Computed values

We ran hybrid DFT (HSE06) on orthorhombic Hg2S2TeZn (Imm2) and found that its calculated smallest direct gap is 0.727 eV. When trigonal ordered GaTe0.5Se0.5 (P-3m1) is calculated with PBE+D3(BJ), the calculated smallest direct gap is 0.287 eV. Experimentally, GaTe0.5Se0.5 (alloy, monoclinic, C2/m) has a band gap of 1.8 eV (nanostructure, photoluminescence). We ran HSE06@PBE on orthorhombic tin oxide SnO (Pmn21) and found that its calculated smallest direct gap is 2.732 eV. Experiment gives SnO (P4/nmm) a smallest direct gap of 2.27 eV. When CdZn4SSe4 (Imm2) is calculated with HSE06@PBE, the calculated smallest direct gap is 2.048 eV. When a two-dimensional (2D) nanosheet of rhombohedral S2Se4Sn3 (R3) (1 ML) is calculated with PBE+D3, the calculated smallest direct gap is 1.349 eV. We ran DFT (PBE) on the (11-20) surface of ZnHgTe2 (R3m) (6.8 Å film) and found that its calculated smallest direct gap is 1.041 eV. When the (11-20) surface of Li2CdSnGe2 (R3m) (4.5 Å film) is calculated with DFT (PBE), the calculated smallest direct gap is 0.437 eV. When the (11-20) surface of InAlS3 (R3c) (9.4 Å film) is calculated with PBE0@PBE, the calculated smallest direct gap is 3.112 eV. We ran HSE06@PBE on a two-dimensional (2D) nanosheet of monoclinic ordered W0.5Mo0.5S2 (Cm) (2-layer stack) and found that its calculated smallest direct gap is 2.203 eV. As measured, bulk W0.5Mo0.5S2 (alloy, P63/mmc) has a smallest direct gap of 1.92 eV (80 K, reflectance). We ran HSE06@PBE on a (100)-oriented alpha-cristobalite O2Si surface (P41212) (7.6 Å thick layer) and found that its calculated smallest direct gap is 7.569 eV. Experiment gives bulk O2Si (P42/mnm) an optical gap of 8.75 eV (single crystal, 290 K, optical absorption threshold). When a (010)-oriented orthorhombic lithium silver chloride Li2AgCl3 surface (Immm) (13.1 Å thick layer) is calculated with hybrid DFT (HSE06), the calculated smallest direct gap is 4.491 eV. When a two-dimensional (2D) nanosheet of trigonal copper iodide CuI (P3m1) (4-layer stack) is calculated with PBE+D3(BJ), the calculated smallest direct gap is 1.712 eV. As measured, bulk CuI (sphalerite, F-43m) has a band gap of 2.95 eV (298 K, direct). We ran RPBE on a (11-20)-oriented rhombohedral Ca2IN surface (R-3m) (7.5 Å thick layer) and found that its calculated smallest direct gap is 1.335 eV. When a (001)-oriented orthorhombic ClKO4 surface (Pnma) (10.9 Å thick layer) is calculated with HSE06@PBE, the calculated smallest direct gap is 7.655 eV. Measurements on bulk ClKO4 (Pnma) find a band gap of 6.0 eV (approximate value). We ran HSE06@PBE on the (110) facet of gallium phosphide GaP (5.8 Å thick layer) and found that its calculated smallest direct gap is 1.544 eV. Experiment gives bulk GaP (F-43m) a smallest direct gap of 2.78 eV (298 K, at zone centre). We ran HSE06@PBE on a two-dimensional (2D) nanosheet of monoclinic niobium oxide Nb2O5 (P21/m) (2-layer stack) and found that its calculated smallest direct gap is 4.769 eV. In experiments on bulk Nb2O5 (orthorhombic, Pbam), the band gap is 3.5 eV. When the (010) surface of GaAl2PAs2 (Imm2) (18.0 Å film) is calculated with HSE06@PBE, the calculated smallest direct gap is 2.299 eV. We ran DFT (LDA) on ZrSSe (C2/m) and found that its calculated smallest direct gap is 0.373 eV. We ran HSE06@PBE on a (110)-oriented zinc-blende Si0.5Ge0.5 surface (F-43m) (4.0 Å slab, dangling bonds saturated with H) and found that its calculated smallest direct gap is 2.845 eV. When trigonal zirconium tin selenide ZrSn3Se8 (P-3m1) is calculated with LAK, the calculated smallest direct gap is 0.540 eV. When a (010)-oriented orthorhombic tin silicide SnSi2 surface (Imm2) (18.4 Å slab, dangling bonds saturated with H) is calculated with DFT (LDA), the calculated smallest direct gap is 0.423 eV. When a slab cut parallel to the (110) plane of mercury selenide HgSe (around 9 Å in thickness) is calculated with hybrid DFT (HSE06), the calculated smallest direct gap is 1.290 eV. We ran GLLB-SC on trigonal Ge2SeSnTe2 (P3m1) and found that its calculated smallest direct gap is 0.954 eV. When a (10-10)-oriented hexagonal ordered Mg0.5Zn0.5Se surface (P63mc) (7.2 Å thick layer) is calculated with hybrid DFT (HSE06), the calculated smallest direct gap is 2.891 eV. When Si (C2/m) is calculated with vdW-DF-C09, the calculated smallest direct gap is 0.455 eV. Experimentally, Si (phase not stated) has a smallest direct gap of 3.4 eV (4 K). We ran hybrid DFT (HSE06) on a (110) film of CsI (about 10 Å thick) and found that its calculated smallest direct gap is 4.115 eV. When a (11-20)-oriented rhombohedral strontium zirconium oxide SrZrO2 surface (R3m) (7.3 Å thick layer) is calculated with hybrid DFT (HSE06) (remark: doubtful), the calculated smallest direct gap is 0.406 eV. We ran HSE06@PBE on the (100) surface of ZrO2 (P42/nmc) (9.1 Å film) and found that its calculated smallest direct gap is 4.903 eV. In experiments on ZrO2 (tetragonal, P42/nmc), the smallest direct gap is 5.87 eV (film, nanostructure, 5 nm layers in Al2O3 nanolaminate, Al2O3 absorption subtracted, optical transmission and reflection). We ran hybrid DFT (HSE06) on a (100)-oriented tetragonal AsIn3P2 surface (I-4m2) (4.3 Å thick layer) and found that its calculated smallest direct gap is 2.373 eV. When monoclinic Li2O4S is calculated with DFT (LDA), the calculated smallest direct gap is 5.871 eV. We ran HSE06@PBE on the (11-20) surface of InAlPAs (R3m) (6.2 Å film) and found that its calculated smallest direct gap is 1.145 eV. When HfO2 (P42/nmc) is calculated with HSE06@PBE, the calculated smallest direct gap is 6.510 eV. Experiment gives HfO2 (phase not stated) a smallest direct gap of 5.9 eV.